| Formula | Symmetry | Case | Functional | Result | experiment |
|---|---|---|---|---|---|
| magnesium niobate (MgNb2O6) | #12 | - | PBEsol | bulk modulus K 112 GPa | - |
| CO2 | P42/mnm | at 2 GPa | PBEsol+D3(BJ) | V/N 11.9 Å3/atom | CO2 (Pa-3) at ambient pressure: volume 14.82 Å³/atom (150 K, diffraction) |
| Au2B | P63/mmc | - | PBEsol | bulk modulus K 177 GPa | - |
| bismuth(III) sulfide (Bi2S3) | #11 | - | PET-OMat-S (machine-learned potential) | V/N 29.9 Å3/atom | Bi2S3 (Pnma): volume 25.11 Å³/atom (diffraction) |
| Y2RuZn | #123 | - | HSE06 | formation energy -0.47 eV per atom | - |
| Sc2InAlN4 | #6 | +0.5% isotropic strain within the (010) plane | PET-OMAD-S (machine-learned potential) | V/N 13.5 Å3/atom | - |
| Ca6TiO8 | #225 | - | LDA+U | calculated direct band gap 3.681 eV | - |
| AuSnAs | #160 | - | PBEsol+D3 | V/N 27.5 Å3/atom | - |